We ran DFT (r2SCAN) on hexagonal pentatitanium trisilicide and found that its volume is 15.3 Å³ per atom. Measurements on it find a volume of 15.57 Å³/atom (diffraction). When BaGd2PdO5 (P4/mbm) is calculated with DFT (r2SCAN), the volume is 14.3 Å³ per atom. In experiments on BaGd2PdO5 (P4/mbm), the volume is 14.25 Å³/atom (diffraction). We ran DFT (r2SCAN) on Zr5FeAu2 (I4/mcm) and found that its volume is 20.0 Å³ per atom. We ran r2SCAN+rVV10 on RuAu3P3 (P-1) and found that its volume is 16.4 Å³ per atom. When Rb4MgTi4Te9 (R3m) is calculated with DFT (r2SCAN), the volume is 32.6 Å³ per atom. We ran DFT (r2SCAN) on Cu3ZrO5 (P21) and found that its volume is 10.8 Å³ per atom. When VCr3Ni3 (Pm) is calculated with DFT (r2SCAN), the volume is 11.9 Å³ per atom. When Au2GaSi2 (P-3m1) is calculated with DFT (r2SCAN), the volume is 21.0 Å³ per atom. We ran r2SCAN+U on NiCoIr2O6 (Pmn21) and found that its volume is 10.2 Å³ per atom. When Zr12Ti3MnRu8O4 (R-3m) is calculated with DFT (r2SCAN), the volume is 15.9 Å³ per atom. When Bi2ZrSnS6 (P21/m) is calculated with r2SCAN+rVV10, the volume is 25.6 Å³ per atom. We ran DFT (r2SCAN) on CuPdO2 (Pmmm) and found that its volume is 11.7 Å³ per atom. We ran r2SCAN+rVV10 on LaNi2Au3Sb4 (Pm) and found that its volume is 21.2 Å³ per atom. When Ag3B2 (P4/mbm) is calculated with DFT (r2SCAN), the volume is 13.2 Å³ per atom. When Ti3NbSe2 (P4mm) is calculated with DFT (r2SCAN), the volume is 19.1 Å³ per atom. We ran DFT (r2SCAN) on TaRh3Ge3 (Pnma) and found that its volume is 15.4 Å³ per atom.